First-principles data

r2SCAN gives K2ZnMnF6 [Fm-3m] a bulk modulus of 78 GPa. r2SCAN predicts that monoclinic Y2O3 [C2/m] has a bulk modulus of 154 GPa. Experimentally, Y2O3 (C2/m) has a bulk modulus of 159 GPa (powder, pressure-volume equation of state). PBE predicts that Ti3HC2O2 [P-3m1] has a bulk modulus of 221 GPa. r2SCAN gives Cr3AlB2 [Pmm2] a bulk modulus of 183 GPa. r2SCAN+rVV10 gives tetragonal OsCs2Cl4F2 [I4/mmm] a bulk modulus of 15 GPa. r2SCAN predicts that rhombohedral Be11Ni6Sc2 [R-3m] (spin polarization neglected) has a bulk modulus of 143 GPa. PBE gives cubic BaB6 [Pm-3m] a bulk modulus of 146 GPa. r2SCAN predicts that hexagonal PdTiP [P-62m] has a bulk modulus of 174 GPa. r2SCAN+rVV10 gives alpha-K2Te2 a bulk modulus of 16 GPa. r2SCAN predicts that HfSiTe [P4/nmm] has a bulk modulus of 41 GPa. PBE gives tetragonal VZrSi [I4/mmm] a bulk modulus of 155 GPa. r2SCAN predicts that GdScAl2 [P4/mmm] has a bulk modulus of 70 GPa.